Calculated properties

Formula & Space group & System & Functional & Atomic volume [Å3/atom] & measured \\
\hline
CaF2-type NiSi$_2$ & - & +2% [111] uniaxial strain & SCAN & 13.1 & unstrained NiSi2 (Fm-3m): volume 13.17 Å³/atom (diffraction) \\
1T-HfS$_2$ & P-3m1, No. 164 & ε$_{biax}$ = +1.5% in the (0001) plane & PBE+D3(BJ) & 22.0 & - \\
La$_2$ScBiO$_6$ & R3, No. 146 & - & PBEsol & 15.1 & - \\
W$_5$Nb & Cmmm, No. 65 & - & MACE-MPA-0 (machine-learned potential) & 16.4 & - \\
ordered In$_{0.5}$Ga$_{0.5}$Sb & P3m1, No. 156 & - & PBEsol & 31.6 & - \\
AuCrSe$_2$ & P-3m1, No. 164 & - & PBE & 20.0 & - \\
Sc$_2$AlSb$_3$ & P-6m2, No. 187 & - & SevenNet-l3i5 (machine-learned potential) & 25.8 & - \\
ScGaO3 & R32 & at 4 GPa & PBE & 10.8 & - \\
MgAl & P4/mmm & - & vdW-DF-cx & 19.1 & - \\
Na$_3$VO$_4$ & I-42m, No. 121 & - & PBE & 15.3 & - \\
GaAlO$_3$ & Cc, No. 9 & - & BLYP & 13.6 & - \\
CuSn3O4 & P4mm & -1% biaxial strain in the (001) plane & rev-vdW-DF2 & 16.6 & - \\
AuGaAsCl & I2$_1$2$_1$2$_1$, No. 24 & - & PBE+D3(BJ) & 26.1 & - \\
ordered Hf$_{1.5}$Ti$_{1.5}$N$_2$ & R32, No. 155 & at 8 GPa & PET-OMat-S (machine-learned potential) & 12.2 & - \\
ordered Si$_{0.5}$Ge$_{0.5}$ & P3m1, No. 156 & - & Tersoff (force field) & 21.3 & - \\
chalcopyrite CuAlSe$_2$ & - & ε$_{biax}$ = -1.5% in the (001) plane & PET-OMAD-S (machine-learned potential) & 21.1 & unstrained CuAlSe2 (I-42d): volume 21.54 Å³/atom (diffraction) \\
AlBN$_2$ & P-6m2, No. 187 & at 0.5 GPa & MACE-MPA-0+D3(BJ) (machine-learned potential) & 11.2 & - \\
AuCuHg2Si2 & F222 & - & MACE-MPA-0 (machine-learned potential) & 18.6 & - \\
KRuHf2O6 & C2/m & - & PBE & 15.3 & - \\
ordered Sc$_{0.5}$Ga$_{0.5}$BN$_2$ & P-42m, No. 111 & - & PBE & 9.2 & - \\
ordered Sc$_{0.375}$In$_{0.25}$Al$_{0.375}$N & Cm, No. 8 & - & MACE-MPA-0 (machine-learned potential) & 10.8 & - \\
TiCd & P4/nmm & - & PBEsol & 18.2 & volume 18.88 Å³/atom (diffraction) \\
RuNiBi$_2$ & P-3m1, No. 164 & ε$_{biax}$ = +0.8% in the (0001) plane & PBE & 20.8 & - \\
ordered ZnS$_{0.5}$Se$_{0.5}$ & P3m1, No. 156 & ε$_{biax}$ = -1.2% in the (0001) plane & Stillinger-Weber (force field) & 21.1 & - \\
KNiAsO$_4$ & R-3, No. 148 & - & PBE+U & 15.3 & - \\
ordered Mn$_3$In$_{0.5}$Ga$_{0.5}$C & P4/mmm, No. 123 & ε$_{biax}$ = +1.5% in the (001) plane & MACE-MPA-0 (machine-learned potential) & 12.3 & - \\
TaTi$_3$Si$_4$ & Pmmm, No. 47 & - & PBEsol & 14.5 & - \\
ZrWHf$_2$N$_4$ & P-3m1, No. 164 & - & PBEsol & 11.4 & - \\
L12 CuNi$_3$ & - & at 8 GPa & LDA & 9.9 & - \\
InBN2 & Pmmn & - & rev-vdW-DF2 & 11.3 & - \\
TiNbN$_2$ & P4/mmm, No. 123 & ε$_{biax}$ = +2.4% in the (110) plane & r2SCAN & 10.6 & - \\
MgBe$_2$P$_2$ & P-3m1, No. 164 & -2.4% [11-20] uniaxial strain & PBE & 14.1 & - \\